Relaxed structures from a DFT study of interstitial Ta in GeSe2 (I-42d)

They can include metastable forms and reference structures, such as a clean host or a free molecule. Learned potentials proposed many of the starting structures, and made any amorphous part.

A periodic cell (Ge16Se32Ta, charge -1, net moment 2 μB), relaxed in HSE06:
49
Lattice="-11.5864 0 0 0 -11.5864 0 -5.7932 -5.7932 9.6418" pbc="T T T"
Ge -5.953 -11.595 0.252
Ge -11.561 -11.484 0.525
Se -4.119 -4.532 0.799
Se -1.891 -2.043 0.876
Se -9.878 -9.629 0.981
Se -1.284 -7.027 1.109
Se -7.278 -7.133 1.341
Se -10.052 -4.373 1.34
Se -4.463 -10.154 1.391
Se -7.359 -1.446 1.423
Ge -11.361 -8.461 2.295
Ge -11.823 -3.114 2.27
Ge -5.799 -3.006 2.426
Ge -5.865 -8.619 2.513
Se -10.389 -13.129 3.443
Se -12.831 -9.962 3.397
Se -4.304 -7.207 3.585
Se -4.431 -13.104 3.715
Se -13.114 -4.481 3.715
Se -7.281 -9.996 3.828
Se -10.128 -7.038 3.758
Se -7.374 -4.288 3.768
Ge -14.313 -8.616 4.671
Ge -8.863 -14.401 4.822
Ge -2.94 -2.948 4.831
Ge -8.814 -8.579 4.947
Se -4.121 -10.217 5.658
Se -12.98 -13.082 5.873
Se -7.491 -12.847 5.996
Se -13.045 -7.229 6.07
Se -10.179 -4.373 6.078
Se -4.342 -4.337 6.133
Se -10.147 -9.918 6.389
Se -7.441 -7.452 6.57
Ge -14.368 -11.593 7.054
Ge -14.548 -5.833 7.335
Ge -8.683 -5.556 7.454
Ge -8.845 -11.764 7.637
Se -6.282 -10.012 7.987
Se -10.517 -13.328 8.214
Se -15.689 -13.064 8.326
Se -13.039 -10.205 8.42
Se -10.278 -7.088 8.422
Se -12.987 -15.997 8.456
Ta -8.564 -9.259 8.484
Se -7.19 -15.845 8.605
Se -15.97 -7.101 8.639
Ge -11.614 -11.744 9.542
Ge -17.065 -11.588 9.551

A periodic cell (Ge16Se32Ta, charge -1), relaxed in HSE06 with forces of up to 0.20 eV/Å left:
49
Lattice="-11.5864 0 0 0 -11.5864 0 -5.7932 -5.7932 9.6418" pbc="T T T"
Ge -6.003 -11.619 0.3
Ge -11.559 -11.478 0.451
Se -3.788 -4.549 0.764
Se -1.858 -2.014 0.838
Se -9.866 -9.688 1.011
Se -1.266 -7.055 1.13
Se -10.059 -4.333 1.315
Se -4.472 -10.161 1.372
Se -7.212 -7.143 1.362
Se -7.441 -1.361 1.503
Ge -11.339 -8.485 2.31
Ge -5.911 -3.179 2.277
Ge -11.824 -3.089 2.274
Ge -5.84 -8.645 2.548
Se -10.418 -13.103 3.438
Se -12.815 -9.976 3.406
Se -4.284 -7.218 3.611
Se -4.58 -13.201 3.654
Se -10.111 -7.015 3.711
Se -13.116 -4.448 3.713
Se -7.476 -4.314 3.817
Se -7.257 -9.995 3.885
Ge -14.286 -8.62 4.691
Ge -8.933 -14.426 4.821
Ge -3.009 -2.908 4.776
Ge -8.787 -8.521 4.923
Se -4.067 -10.206 5.737
Se -13.017 -13.101 5.877
Se -7.559 -12.822 5.934
Se -13.03 -7.22 6.08
Se -10.255 -4.352 6.136
Se -4.34 -4.344 6.11
Se -10.18 -9.809 6.354
Se -7.445 -7.4 6.563
Ge -14.298 -11.576 7.123
Ge -14.549 -5.824 7.325
Ge -8.939 -11.727 7.504
Ge -8.707 -5.515 7.46
Se -6.315 -10.139 7.94
Se -10.507 -13.319 8.19
Se -15.669 -13.046 8.359
Se -12.985 -16.012 8.466
Se -12.948 -10.211 8.513
Ta -8.548 -9.3 8.476
Se -10.266 -7.061 8.463
Se -7.197 -15.8 8.588
Se -15.99 -7.116 8.593
Ge -11.484 -11.75 9.628
Ge -17.05 -11.606 9.593

A periodic cell (Ge16Se32Ta, charge -3), relaxed in HSE06:
49
Lattice="-11.5864 0 0 0 -11.5864 0 -5.7932 -5.7932 9.6418" pbc="T T T"
Ge -0.016 -0.084 0.007
Se -4.494 -4.139 0.94
Se -7.241 -7.368 1.042
Se -10.118 -10.177 1.106
Se -1.184 -7.163 1.108
Se -4.61 -10.492 1.157
Se -10.119 -4.188 1.211
Se -1.457 -1.44 1.274
Se -7.55 -1.393 1.571
Ge -5.854 -8.847 2.265
Ge -11.447 -8.654 2.321
Ge -5.871 -2.829 2.403
Ge -11.74 -3.019 2.483
Se -4.422 -7.283 3.337
Se -9.964 -7.116 3.304
Se -13.099 -9.997 3.353
Se -13.289 -4.319 3.583
Se -7.286 -10.101 3.652
Se -7.279 -4.312 3.659
Se -10.327 -13.2 3.759
Se -4.515 -13.106 3.778
Ge -2.927 -8.585 4.625
Ge -8.646 -8.494 4.716
Ge -8.736 -14.525 4.916
Ge -14.459 -14.326 5.175
Se -10.318 -9.874 5.551
Se -4.249 -10.138 5.788
Se -4.493 -4.527 5.764
Se -13.136 -7.176 5.901
Se -7.117 -7.187 5.908
Se -10.133 -4.518 6.037
Se -7.548 -12.86 6.07
Se -12.306 -12.043 6.571
Ge -14.672 -5.779 7.097
Ge -8.685 -5.997 7.191
Ge -14.294 -11.086 7.336
Ge -8.971 -11.786 7.744
Ta -11.033 -10.048 7.973
Se -15.682 -12.813 8.25
Se -13.254 -15.944 8.317
Se -7.175 -10.277 8.408
Se -15.953 -7.281 8.428
Se -7.333 -16.104 8.466
Se -9.993 -7.522 8.48
Se -13.348 -9.549 8.838
Se -9.603 -13.688 9.06
Ge -11.394 -12.222 9.273
Ge -11.985 -6.048 9.549
Ge -17.157 -11.508 9.556

A periodic cell (Ge16Se32Ta, charge +4, net moment 1 μB), relaxed in DD-RSH-CAM:
49
Lattice="-11.5864 0 0 0 -11.5864 0 -5.7932 -5.7932 9.6418" pbc="T T T"
Se -1.05 -7.504 0.974
Se -4.747 -4.09 0.978
Se -9.985 -10.205 1.145
Se -7.385 -1.381 1.148
Se -1.335 -1.445 1.142
Se -4.452 -10.136 1.151
Se -7.408 -7.187 1.248
Se -9.975 -4.423 1.286
Ta -2.893 -5.782 1.448
Ge -5.876 -8.662 2.282
Ge -11.492 -2.909 2.282
Ge -11.361 -8.954 2.539
Ge -6.02 -2.634 2.552
Se -13.248 -4.383 3.247
Se -4.137 -7.186 3.261
Se -4.304 -12.983 3.525
Se -13.087 -10.199 3.495
Se -10.22 -13.098 3.67
Se -7.129 -10.056 3.684
Se -10.147 -7.354 3.728
Se -7.222 -4.246 3.737
Ge -14.3 -8.621 4.734
Ge -3.072 -2.973 4.748
Ge -8.756 -14.467 4.923
Ge -8.627 -8.711 4.933
Se -13.085 -13.144 5.795
Se -4.295 -10.029 5.79
Se -12.946 -7.125 5.905
Se -4.415 -4.463 5.927
Se -7.286 -13.039 6.14
Se -10.099 -10.15 6.142
Se -7.237 -7.265 6.131
Se -10.14 -4.34 6.116
Ge -14.486 -11.585 6.91
Ge -14.476 -5.809 7.152
Ge -8.688 -11.588 7.326
Ge -8.683 -5.788 7.293
Se -15.936 -12.977 8.14
Se -13.028 -10.193 8.128
Se -15.906 -7.256 8.335
Se -13.077 -15.938 8.352
Se -7.184 -15.948 8.436
Se -10.164 -7.211 8.454
Se -9.919 -12.895 8.976
Se -7.445 -10.273 8.966
Ge -17.1 -11.562 9.574
Ge -11.867 -11.615 9.559
Ge -17.283 -5.798 9.568
Ge -11.671 -5.786 9.581

A periodic cell (Ge16Se32Ta, charge +3, net moment 2 μB), relaxed in DD-RSH-CAM:
49
Lattice="-11.5864 0 0 0 -11.5864 0 -5.7932 -5.7932 9.6418" pbc="T T T"
Ge -5.971 -11.356 0.152
Ge -11.346 -6.014 0.178
Se -4.252 -4.206 0.915
Se -1.574 -1.533 1.01
Se -10.118 -4.265 1.115
Se -7.248 -1.463 1.144
Se -10.236 -10.211 1.344
Se -7.144 -7.18 1.269
Se -4.409 -10.141 1.392
Se -1.348 -7.232 1.386
Ge -11.682 -2.979 2.319
Ge -5.701 -2.786 2.31
Ge -11.581 -8.735 2.605
Ge -5.793 -8.624 2.556
Se -10.207 -13.076 3.425
Se -7.141 -4.335 3.364
Se -13.104 -4.383 3.548
Se -4.273 -13.021 3.566
Se -13.029 -10.128 3.802
Se -7.247 -10.081 3.753
Se -10.133 -7.264 3.797
Se -4.371 -7.225 3.779
Ge -8.657 -2.917 4.505
Ge -2.889 -2.914 4.797
Ge -14.521 -8.69 4.955
Ge -8.678 -8.677 4.964
Se -7.269 -13.049 5.73
Se -10.047 -4.344 5.758
Se -13.034 -13.054 5.97
Se -4.348 -4.312 6.001
Se -4.343 -10.204 6.102
Se -13.108 -7.232 6.142
Se -9.967 -9.938 6.591
Se -7.361 -7.438 6.592
Ge -8.693 -11.894 7.163
Ge -14.477 -11.683 7.228
Ge -8.677 -5.52 7.231
Ge -14.509 -5.699 7.264
Se -10.439 -6.831 8.204
Se -7.008 -10.591 8.288
Se -13.016 -10.249 8.414
Se -13.131 -15.779 8.48
Se -7.279 -15.763 8.519
Se -15.815 -13.192 8.491
Se -10.102 -13.216 8.47
Se -15.958 -7.118 8.477
Ta -8.646 -8.704 8.679
Ge -11.535 -11.67 9.545
Ge -5.855 -17.298 9.627

A periodic cell (Ge16Se32Ta, charge +2, net moment 1 μB), relaxed in DD-RSH-CAM with forces of up to 0.13 eV/Å left:
49
Lattice="-11.5864 0 0 0 -11.5864 0 -5.7932 -5.7932 9.6418" pbc="T T T"
Ge -11.451 -11.442 0.486
Se -1.575 -2.308 0.942
Se -4.603 -9.991 1.087
Se -4.369 -4.373 1.147
Se -9.875 -9.836 1.153
Se -7.269 -7.266 1.2
Se -1.346 -7.249 1.197
Se -10.032 -4.539 1.201
Se -7.324 -1.47 1.201
Ta -2.464 -11.632 1.251
Ge -5.73 -2.831 2.295
Ge -11.438 -8.624 2.391
Ge -11.519 -3.203 2.432
Ge -5.887 -8.559 2.571
Se -4.126 -12.956 3.403
Se -12.975 -10.281 3.358
Se -10.207 -13.163 3.523
Se -4.217 -7.26 3.563
Se -7.109 -4.259 3.562
Se -12.999 -4.523 3.731
Se -7.224 -10.046 3.791
Se -10.256 -7.23 3.859
Ge -2.908 -8.829 4.736
Ge -8.69 -2.944 4.739
Ge -14.379 -2.926 4.758
Ge -8.716 -8.639 4.962
Se -12.988 -13.026 5.94
Se -4.33 -10.24 5.937
Se -4.356 -4.307 5.922
Se -7.302 -13.117 5.974
Se -10.127 -4.378 5.98
Se -10.117 -10.121 6.132
Se -13.174 -7.368 6.055
Se -7.235 -7.223 6.163
Ge -8.684 -11.655 7.211
Ge -14.454 -11.644 7.169
Ge -14.653 -5.856 7.19
Ge -8.654 -5.692 7.245
Se -13.027 -16.039 8.2
Se -7.036 -10.314 8.221
Se -15.844 -13.127 8.346
Se -13.037 -10.214 8.396
Se -10.098 -13.045 8.483
Se -16.095 -7.1 8.616
Se -7.419 -15.984 8.834
Se -9.838 -7.03 8.886
Ge -17.265 -11.702 9.564
Ge -11.61 -11.623 9.626
Ge -11.776 -5.799 9.629

A periodic cell (Ge16Se32Ta, charge +1), relaxed in DD-RSH-CAM:
49
Lattice="-11.5864 0 0 0 -11.5864 0 -5.7932 -5.7932 9.6418" pbc="T T T"
Ge -0.075 -0.068 0.05
Se -4.123 -4.394 1.146
Se -7.067 -1.474 1.14
Se -10.368 -10.063 1.215
Se -4.282 -10.095 1.163
Se -7.053 -7.162 1.197
Ta -1.606 -4.631 1.228
Se -10.649 -4.479 1.271
Se -1.831 -7.085 1.359
Se -1.437 -1.559 1.394
Ge -5.721 -8.693 2.391
Ge -11.738 -8.526 2.449
Ge -5.614 -2.852 2.364
Ge -11.309 -2.694 2.61
Se -7.309 -10.077 3.445
Se -10.114 -7.15 3.496
Se -7.125 -4.297 3.483
Se -4.253 -13.01 3.63
Se -9.872 -12.817 3.724
Se -13.015 -10.054 3.721
Se -4.419 -7.307 3.774
Se -12.845 -4.136 3.814
Ge -8.471 -14.418 4.742
Ge -8.675 -8.601 4.676
Ge -14.507 -8.707 4.933
Ge -14.527 -14.431 4.968
Se -7.132 -12.756 5.767
Se -10.151 -9.932 5.944
Se -7.211 -7.226 5.923
Se -9.959 -4.216 5.95
Se -13.048 -12.984 6.061
Se -13.107 -7.199 6.087
Se -4.368 -4.341 6.09
Se -4.312 -10.151 6.17
Ge -8.738 -11.443 7.024
Ge -8.677 -5.829 7.112
Ge -14.511 -5.761 7.324
Ge -14.428 -11.559 7.361
Se -10.021 -13.002 8.247
Se -6.981 -10.473 8.336
Se -10.171 -7.171 8.334
Se -7.288 -16.054 8.447
Se -12.842 -10.11 8.392
Se -13.061 -15.892 8.489
Ge -6.417 -12.96 8.589
Se -15.913 -7.224 8.551
Se -15.564 -12.918 8.875
Ge -11.437 -11.617 9.527
Ge -11.531 -17.302 9.598

A periodic cell (Ge16Se32Ta, net moment 1 μB), relaxed in DD-RSH-CAM:
49
Lattice="-11.5864 0 0 0 -11.5864 0 -5.7932 -5.7932 9.6418" pbc="T T T"
Ge -5.928 -11.544 0.127
Ge -11.554 -11.488 0.48
Se -4.289 -4.45 0.949
Se -1.87 -2.026 0.935
Se -9.896 -9.682 1.042
Se -1.268 -7.046 1.156
Se -7.266 -1.585 1.154
Se -4.51 -10.17 1.395
Se -7.368 -7.21 1.359
Se -10.039 -4.365 1.381
Ge -11.771 -3.082 2.325
Ge -5.716 -2.916 2.327
Ge -11.377 -8.497 2.35
Ge -5.922 -8.656 2.541
Se -12.87 -10.007 3.398
Se -10.33 -13.07 3.452
Se -4.335 -13.106 3.593
Se -4.354 -7.246 3.594
Se -7.199 -4.207 3.648
Se -13.077 -4.487 3.715
Se -10.133 -7.099 3.821
Se -7.294 -10.062 3.863
Ge -14.374 -8.679 4.663
Ge -8.735 -14.299 4.772
Ge -2.908 -2.975 4.822
Ge -8.814 -8.643 4.992
Se -4.17 -10.277 5.679
Se -12.997 -13.09 5.889
Se -10.012 -4.347 5.939
Se -13.101 -7.27 6.033
Se -7.473 -12.773 6.097
Se -4.348 -4.326 6.099
Se -10.213 -9.907 6.433
Se -7.42 -7.513 6.598
Ge -14.406 -11.627 7.077
Ge -14.558 -5.84 7.29
Ge -8.59 -5.536 7.392
Ge -8.912 -11.669 7.677
Se -6.36 -10.06 8.034
Se -10.513 -13.288 8.33
Se -10.253 -7.009 8.33
Se -13.001 -15.967 8.367
Se -15.734 -13.071 8.363
Se -13.087 -10.212 8.422
Se -7.135 -15.819 8.576
Ta -8.612 -9.163 8.598
Se -15.952 -7.108 8.632
Ge -11.736 -11.756 9.6
Ge -17.072 -11.577 9.607

A periodic cell (Ge16Se32Ta, charge -1), relaxed in DD-RSH-CAM:
49
Lattice="-11.5864 0 0 0 -11.5864 0 -5.7932 -5.7932 9.6418" pbc="T T T"
Ge -5.7 -5.91 0.027
Ge -6.011 -11.629 0.299
Ge -11.554 -11.496 0.425
Se -3.783 -4.516 0.788
Se -1.824 -1.994 0.848
Se -9.87 -9.681 1.006
Se -1.252 -7.042 1.109
Se -7.242 -7.167 1.337
Se -10.047 -4.338 1.33
Se -4.496 -10.173 1.379
Se -7.438 -1.375 1.51
Ge -11.34 -8.476 2.3
Ge -5.937 -3.196 2.284
Ge -11.806 -3.086 2.288
Ge -5.857 -8.636 2.537
Se -12.814 -9.967 3.394
Se -10.401 -13.108 3.462
Se -4.576 -13.224 3.635
Se -4.287 -7.215 3.584
Se -10.116 -7.014 3.717
Se -13.106 -4.449 3.712
Se -7.474 -4.326 3.843
Se -7.26 -9.986 3.89
Ge -14.299 -8.626 4.665
Ge -3.009 -2.928 4.773
Ge -8.92 -14.421 4.85
Ge -8.797 -8.524 4.923
Se -4.055 -10.251 5.683
Se -13.011 -13.135 5.88
Se -7.544 -12.83 5.971
Se -13.038 -7.234 6.056
Se -4.33 -4.365 6.11
Se -10.263 -4.331 6.149
Se -10.17 -9.827 6.359
Se -7.46 -7.376 6.553
Ge -14.284 -11.584 7.1
Ge -14.54 -5.846 7.318
Ge -8.917 -11.723 7.538
Ge -8.728 -5.513 7.467
Se -6.292 -10.088 7.94
Se -10.517 -13.28 8.224
Se -15.68 -13.025 8.334
Se -12.992 -16.026 8.464
Se -12.973 -10.207 8.506
Ta -8.542 -9.275 8.477
Se -10.284 -7.061 8.459
Se -7.206 -15.813 8.603
Se -15.979 -7.138 8.586
Ge -17.043 -11.578 9.578

A periodic cell (Ge16Se32Ta, charge -2, net moment 1 μB), relaxed in DD-RSH-CAM:
49
Lattice="-11.5864 0 0 0 -11.5864 0 -5.7932 -5.7932 9.6418" pbc="T T T"
Ge -6 -0.172 0.005
Se -4.455 -4.192 0.904
Se -7.264 -7.388 1.033
Se -10.124 -10.166 1.062
Se -1.202 -7.158 1.11
Se -10.137 -4.222 1.223
Se -1.462 -1.444 1.241
Se -4.515 -10.437 1.262
Se -7.394 -1.452 1.367
Ge -5.875 -8.797 2.311
Ge -11.455 -8.655 2.294
Ge -5.797 -2.906 2.391
Ge -11.734 -3.005 2.461
Se -13.082 -10.021 3.329
Se -9.992 -7.121 3.317
Se -4.41 -7.278 3.366
Se -13.264 -4.303 3.593
Se -7.283 -4.308 3.636
Se -10.278 -13.153 3.656
Se -7.279 -10.057 3.709
Se -4.506 -13.146 3.772
Ge -2.923 -8.635 4.608
Ge -8.708 -8.483 4.75
Ge -8.727 -14.467 4.867
Ge -14.414 -14.316 5.174
Se -10.339 -9.914 5.566
Se -4.25 -10.181 5.764
Se -13.121 -7.229 5.866
Se -4.429 -4.508 5.867
Se -10.177 -4.422 5.976
Se -7.567 -12.836 6.08
Se -7.264 -7.209 6.086
Se -12.319 -12.067 6.573
Ge -14.629 -5.87 7.104
Ge -8.784 -5.843 7.226
Ge -14.327 -11.152 7.321
Ge -8.987 -11.748 7.747
Ta -11.12 -10.058 7.967
Se -15.719 -12.855 8.244
Se -13.069 -16.106 8.304
Se -7.164 -10.272 8.39
Se -15.962 -7.299 8.441
Se -7.348 -16.046 8.483
Se -10.16 -7.373 8.533
Se -13.442 -9.584 8.812
Se -9.614 -13.658 9.056
Ge -11.416 -12.222 9.281
Ge -17.172 -11.524 9.547
Ge -5.823 -5.867 9.628

A periodic cell (Ge16Se32Ta, charge -3), relaxed in DD-RSH-CAM:
49
Lattice="-11.5864 0 0 0 -11.5864 0 -5.7932 -5.7932 9.6418" pbc="T T T"
Ge -0.059 -0.103 0.021
Se -4.509 -4.279 0.973
Se -10.182 -10.185 1.122
Se -7.225 -7.308 1.092
Se -1.169 -7.15 1.096
Se -4.55 -10.359 1.248
Se -10.112 -4.194 1.222
Se -7.336 -1.353 1.228
Se -1.441 -1.451 1.354
Ge -5.835 -8.781 2.327
Ge -11.483 -8.651 2.337
Ge -5.878 -2.806 2.331
Ge -11.721 -3.046 2.521
Se -9.972 -7.145 3.314
Se -13.162 -9.941 3.374
Se -4.464 -7.201 3.458
Se -7.301 -10.127 3.594
Se -13.259 -4.348 3.628
Se -7.265 -4.296 3.619
Se -4.466 -13.117 3.669
Se -10.277 -13.227 3.76
Ge -8.65 -8.55 4.687
Ge -2.943 -8.522 4.681
Ge -8.733 -2.985 4.939
Ge -14.479 -14.324 5.161
Se -10.371 -9.913 5.483
Se -4.243 -10.121 5.812
Se -4.522 -4.497 5.792
Se -7.159 -7.214 5.887
Se -13.161 -7.118 5.973
Se -7.557 -12.896 6.096
Se -10.149 -4.568 6.076
Se -12.312 -12.025 6.468
Ge -8.783 -6.156 7.205
Ge -14.692 -5.697 7.169
Ge -14.287 -11.142 7.296
Ge -8.948 -11.75 7.746
Ta -11.061 -10.026 7.895
Se -15.672 -12.838 8.236
Se -13.404 -15.818 8.436
Se -7.151 -10.274 8.44
Se -15.989 -7.261 8.421
Se -7.483 -16.23 8.5
Se -9.852 -7.902 8.537
Se -13.397 -9.566 8.775
Se -9.606 -13.601 9.09
Ge -11.713 -5.843 9.295
Ge -11.374 -12.116 9.371
Ge -17.123 -11.519 9.551

A periodic cell (Ge16Se32Ta, charge -4, net moment 1 μB), relaxed in DD-RSH-CAM:
49
Lattice="-11.5864 0 0 0 -11.5864 0 -5.7932 -5.7932 9.6418" pbc="T T T"
Ge -5.672 -11.559 0.032
Ge -6.009 -5.737 0.089
Ge -11.606 -5.91 0.285
Se -1.38 -1.698 0.626
Se -10.061 -10.193 0.857
Se -7.166 -1.369 1.211
Se -7.365 -7.271 1.277
Se -4.548 -4.378 1.295
Se -4.372 -10.053 1.357
Se -1.353 -7.596 1.389
Se -10.27 -4.389 1.481
Ge -11.523 -9.235 2.421
Ge -5.835 -8.586 2.544
Ge -11.939 -2.93 2.452
Ge -5.84 -2.835 2.498
Se -1.936 -4.619 2.981
Se -9.641 -12.51 3.284
Se -12.906 -11.022 3.341
Se -7.275 -10.235 3.491
Se -4.365 -13.058 3.669
Se -7.339 -4.191 3.735
Se -10.263 -7.708 3.755
Se -4.633 -7.079 3.833
Ge -2.712 -8.536 4.424
Ge -14.092 -2.859 4.451
Ta -11.86 -12.9 4.573
Ge -8.742 -14.111 4.701
Ge -8.694 -9.019 4.93
Se -10.727 -3.401 5.566
Se -4.212 -9.973 5.877
Se -12.96 -7.061 5.891
Se -3.982 -4.016 6.016
Se -10.175 -10.421 6.217
Se -7.262 -13.114 6.274
Se -7.355 -7.738 6.295
Ge -8.84 -5.81 6.777
Se -12.987 -12.879 6.851
Ge -14.313 -5.657 7.125
Ge -14.569 -11.241 7.348
Ge -8.699 -11.744 7.499
Se -7.129 -16.134 8.065
Se -15.766 -7.184 8.185
Se -12.91 -15.903 8.52
Se -15.908 -12.85 8.505
Se -10.06 -7.155 8.491
Se -7.302 -10.3 8.713
Se -13.166 -9.908 8.707
Se -10.14 -13.02 8.851
Ge -5.75 -5.889 9.362

A periodic cell (Ge16Se32Ta, charge -5), relaxed in DD-RSH-CAM:
49
Lattice="-11.5864 0 0 0 -11.5864 0 -5.7932 -5.7932 9.6418" pbc="T T T"
Ge -5.664 -0.015 0.018
Ge -11.642 -5.88 0.212
Se -1.335 -1.698 0.612
Se -10.08 -10.118 1.095
Se -7.32 -7.286 1.15
Se -4.352 -10.053 1.28
Se -1.295 -7.538 1.284
Se -4.615 -4.335 1.25
Se -7.201 -1.322 1.267
Se -10.299 -4.381 1.433
Ge -12.012 -3.012 2.441
Ge -5.821 -8.597 2.458
Ge -5.936 -2.872 2.52
Ge -11.522 -8.976 2.805
Se -1.995 -4.74 2.921
Se -9.772 -12.565 3.368
Se -13.141 -11.399 3.473
Se -7.262 -10.134 3.544
Se -4.372 -13.183 3.669
Se -9.884 -7.233 3.668
Se -4.581 -7.128 3.739
Se -7.439 -4.251 3.727
Ge -2.711 -8.675 4.362
Ge -14.161 -3.056 4.45
Ta -11.996 -13.055 4.604
Ge -8.855 -14.199 4.733
Ge -8.575 -8.697 4.907
Se -10.77 -3.569 5.629
Se -4.244 -10.031 5.872
Se -12.99 -7.191 5.859
Se -4.024 -4.178 6.033
Se -10.087 -10.153 6.121
Se -7.329 -13.131 6.216
Se -7.163 -7.605 6.374
Ge -8.677 -5.729 6.848
Se -13.017 -12.98 6.894
Ge -14.309 -5.782 7.146
Ge -14.585 -11.298 7.319
Ge -8.677 -11.585 7.36
Se -7.086 -16.047 8.25
Se -15.767 -7.187 8.322
Se -10.043 -7.155 8.45
Se -12.922 -15.973 8.496
Se -15.921 -12.863 8.492
Se -7.225 -10.209 8.583
Se -13.178 -9.912 8.625
Se -10.089 -12.908 8.704
Ge -17.26 -5.783 9.55
Ge -11.786 -11.516 9.633

A periodic cell (Ge16Se32Ta, charge +3), relaxed in DD-RSH-CAM with forces of up to 0.23 eV/Å left:
49
Lattice="-11.5864 0 0 0 -11.5864 0 -5.7932 -5.7932 9.6418" pbc="T T T"
Ge -5.758 -11.528 0.014
Ge -11.635 -11.665 0.134
Se -4.229 -4.289 1.124
Se -4.324 -10.087 1.204
Se -10.302 -10.032 1.207
Se -7.122 -7.115 1.182
Ta -1.127 -4.468 1.229
Se -7.14 -1.485 1.172
Se -1.592 -6.952 1.335
Se -10.464 -4.455 1.274
Se -1.511 -1.636 1.453
Ge -5.755 -8.631 2.376
Ge -11.627 -8.493 2.443
Ge -5.721 -2.893 2.384
Se -9.785 -13.002 3.39
Se -7.28 -10.026 3.51
Ge -12.02 -13.587 3.597
Se -13.071 -9.947 3.576
Se -10.116 -7.089 3.561
Se -7.118 -4.347 3.613
Se -4.325 -13.108 3.681
Se -4.417 -7.18 3.665
Se -12.843 -4.26 3.857
Ge -8.67 -8.569 4.72
Ge -2.951 -8.586 4.829
Ge -8.54 -2.895 4.805
Ge -3.126 -3.078 4.941
Se -13.059 -13.166 5.886
Se -7.233 -12.772 5.877
Se -10.173 -9.928 5.939
Se -4.293 -10.159 5.968
Se -7.237 -7.205 6.004
Se -13.114 -7.222 6.105
Se -10.012 -4.219 6.058
Se -4.466 -4.518 6.16
Ge -8.821 -11.418 7.093
Ge -14.356 -11.414 7.199
Ge -8.689 -5.812 7.221
Ge -14.529 -5.852 7.404
Se -10.064 -12.988 8.313
Se -6.953 -10.392 8.289
Se -12.811 -10.053 8.325
Se -15.424 -13.09 8.384
Se -10.184 -7.187 8.394
Se -13.105 -15.94 8.532
Ge -6.29 -12.848 8.516
Se -7.3 -16.048 8.586
Se -15.941 -7.303 8.648
Ge -11.471 -11.572 9.565

A periodic cell (Ge16Se32Ta, charge +1, net moment 2 μB), relaxed in DD-RSH-CAM:
49
Lattice="-11.5864 0 0 0 -11.5864 0 -5.7932 -5.7932 9.6418" pbc="T T T"
Ge -5.946 -11.409 0.119
Ge -11.426 -5.998 0.093
Ge -11.616 -11.463 0.217
Se -4.167 -4.275 0.976
Se -1.801 -1.682 1.009
Se -10.197 -4.292 1.112
Se -7.213 -1.508 1.144
Se -10.029 -9.901 1.221
Se -7.226 -7.299 1.217
Se -4.426 -10.163 1.391
Se -1.338 -7.226 1.393
Ge -11.784 -2.991 2.281
Ge -5.672 -2.869 2.295
Ge -5.83 -8.654 2.543
Ge -11.459 -8.66 2.575
Se -10.252 -13.075 3.335
Se -7.201 -4.359 3.342
Se -4.341 -13.069 3.64
Se -13.091 -4.411 3.631
Se -12.939 -10.107 3.707
Se -4.351 -7.245 3.702
Se -7.238 -10.072 3.816
Se -10.118 -7.198 3.885
Ge -8.705 -2.901 4.462
Ge -2.902 -2.937 4.827
Ge -14.458 -8.695 4.866
Ge -8.668 -8.647 5.034
Se -7.322 -13.027 5.674
Se -10.042 -4.293 5.8
Se -13.042 -13.059 5.975
Se -4.294 -10.177 6.027
Se -4.344 -4.338 6.04
Se -13.083 -7.229 6.081
Se -10 -9.947 6.597
Se -7.363 -7.431 6.67
Ge -8.708 -11.891 7.189
Ge -14.463 -11.648 7.218
Ge -14.523 -5.766 7.285
Ge -8.636 -5.462 7.276
Se -6.967 -10.559 8.17
Se -10.403 -6.839 8.189
Se -15.808 -13.16 8.448
Se -13.026 -10.241 8.445
Se -13.123 -15.827 8.458
Se -7.188 -15.73 8.501
Se -10.142 -13.217 8.47
Se -15.943 -7.092 8.568
Ta -8.692 -8.71 8.735
Ge -11.554 -11.674 9.625

A periodic cell (Ge16Se32Ta, charge -1, net moment 2 μB), relaxed in DD-RSH-CAM:
49
Lattice="-11.5864 0 0 0 -11.5864 0 -5.7932 -5.7932 9.6418" pbc="T T T"
Ge -5.956 -11.595 0.248
Ge -11.56 -11.484 0.522
Se -4.131 -4.529 0.799
Se -1.878 -2.049 0.877
Se -9.885 -9.628 0.983
Se -1.275 -7.023 1.108
Se -7.271 -7.134 1.342
Se -10.059 -4.377 1.346
Se -4.476 -10.154 1.391
Se -7.35 -1.449 1.419
Ge -11.36 -8.458 2.297
Ge -11.821 -3.113 2.278
Ge -5.799 -3.007 2.433
Ge -5.864 -8.617 2.519
Se -10.39 -13.13 3.446
Se -12.83 -9.957 3.394
Se -4.299 -7.208 3.585
Se -4.43 -13.107 3.715
Se -13.113 -4.483 3.716
Se -7.278 -9.998 3.829
Se -10.127 -7.042 3.764
Se -7.375 -4.283 3.77
Ge -14.313 -8.617 4.668
Ge -8.867 -14.402 4.822
Ge -2.936 -2.949 4.825
Ge -8.811 -8.583 4.943
Se -4.115 -10.218 5.656
Se -12.985 -13.084 5.875
Se -7.499 -12.849 5.994
Se -13.056 -7.229 6.072
Se -10.177 -4.372 6.082
Se -4.329 -4.336 6.13
Se -10.147 -9.915 6.379
Se -7.449 -7.45 6.564
Ge -14.368 -11.592 7.053
Ge -14.55 -5.834 7.341
Ge -8.683 -5.556 7.453
Ge -8.85 -11.761 7.628
Se -6.284 -10.022 7.982
Se -10.517 -13.324 8.214
Se -15.689 -13.058 8.324
Se -13.037 -10.211 8.416
Se -10.274 -7.079 8.429
Se -12.991 -15.998 8.458
Ta -8.565 -9.259 8.486
Se -7.191 -15.847 8.605
Se -15.968 -7.104 8.643
Ge -11.613 -11.745 9.541
Ge -17.062 -11.584 9.547
